First-principles data

Task: estimate the PBE0@PBE result for K2Zn3P2I2 (space group Ima2, No. 46) (using the K2Zn3P2Br2 cell parameters).
Answer: calculated minimum direct band gap 3.839 eV

In the lab, unstrained Cd0.5Ca0.5O (alloy, Fm-3m) shows an optical gap of 2.83 eV.
Q: What does LAK give for calcium cadmium oxide (CaCdO2) (space group P4/mmm, No. 123) (+3.6% biaxial strain parallel to (001))?
A: The calculated minimum direct band gap is 1.702 eV.

Task: estimate the optB88-vdW result for K3NbO8 (space group I-42m) (+2% biaxial strain in the (110) plane).
Answer: calculated minimum direct band gap 2.893 eV

Q: What does HSE06@PBE give for a sheet of Bi4Te3Se3?
A: The calculated minimum direct band gap is 1.751 eV.

Task: estimate the B3PW91 result for In2AlAsSb2 (space group P3m1) (at 2 GPa).
Answer: calculated minimum direct band gap 0.546 eV

Measurements on unstrained Cs2PtI6 (Fm-3m) find a band gap of 1.3 eV (powder, experimental gap).
Q: What does PBEsol give for cesium platinum iodide (Cs2PtI6) (space group Fm-3m, No. 225) (+2.4% biaxial strain parallel to (111), zero out-of-plane strain)?
A: The calculated minimum direct band gap is 0.529 eV.

Task: estimate the mBJ result for indium gallium aluminum nitride (InGa2Al3N6) (space group P3m1, No. 156).
Answer: calculated minimum direct band gap 1.943 eV

Task: estimate the HSE06@PBE result for Ga2B2N3P (space group Pmm2).
Answer: calculated minimum direct band gap 2.607 eV

Q: What does PBEsol give for Ti2PdPtGeSi (space group Pmm2)?
A: The calculated minimum direct band gap is 0.902 eV.

Task: estimate the PBEsol result for copper gallium chloride (CuGaCl4) (space group Cmmm, No. 65) (pressure: 8 GPa).
Answer: calculated minimum direct band gap 0.522 eV

Task: estimate the r²SCAN result for sodium niobium oxide (NaNbO2) (space group P63/mmc, No. 194).
Answer: calculated minimum direct band gap 1.748 eV

Task: estimate the r2SCAN0 result for Sc2InGaO6 (space group P-3m1) (+2% biaxial strain in the (0001) plane).
Answer: calculated minimum direct band gap 4.524 eV

Q: What does PBEsol give for Ag2PbAsI (space group P3m1) (-1.5% biaxial strain in the (0001) plane)?
A: The calculated minimum direct band gap is 0.626 eV.

Task: estimate the PBE+D3(BJ) result for magnesium tin oxide (MgSn5O6) (space group Cm, No. 8).
Answer: calculated minimum direct band gap 1.260 eV

Q: What does SCAN give for magnesium hafnium oxide (MgHf2O5) (space group Cmcm, No. 63) (pressure: 7.5 GPa)?
A: The calculated minimum direct band gap is 5.521 eV.

Task: estimate the HSE06 result for cubic perovskite PbTiO3.
Answer: calculated minimum direct band gap 2.771 eV

Task: estimate the PBE result for Cs3TaO8 (space group I-42m) (-1.5% biaxial strain in the (110) plane).
Answer: calculated minimum direct band gap 3.373 eV

Measurements on BaZrO3 (Pm-3m) find a smallest direct gap of 4.86 eV (cubic perovskite, UV-visible transmittance).
Task: estimate the WC result for cubic BaZrO3 (space group Pm-3m).
Answer: calculated minimum direct band gap 3.387 eV

Task: estimate the HSE06@PBE result for HfGeTe4 (space group Cmc21, No. 36) (-0.75% biaxial strain parallel to (010)).
Answer: calculated minimum direct band gap 0.613 eV

Q: What does HSE06@PBE give for Zn4SeS3 (space group P-43m, No. 215)?
A: The calculated minimum direct band gap is 2.957 eV.

Q: What does LAK give for magnesium cadmium sulfide (MgCd2S3) (space group P63mc, No. 186) (+2% biaxial strain parallel to (10-10), zero out-of-plane strain)?
A: The calculated minimum direct band gap is 2.290 eV.

Experimentally, Ga2O3 (C2/m) has a smallest direct gap of 4.76 eV (β, monoclinic).
Q: What does optB88-vdW give for β-Ga2O3?
A: The calculated minimum direct band gap is 2.122 eV.

Q: What does HSE06 give for Sc3InB2N6 (space group C2)?
A: The calculated minimum direct band gap is 1.936 eV.

Q: What does rSCAN give for yttrium scandium nitride (YSc6N7) (space group R-3m, No. 166) (-1% biaxial strain parallel to (0001))?
A: The calculated minimum direct band gap is 1.077 eV.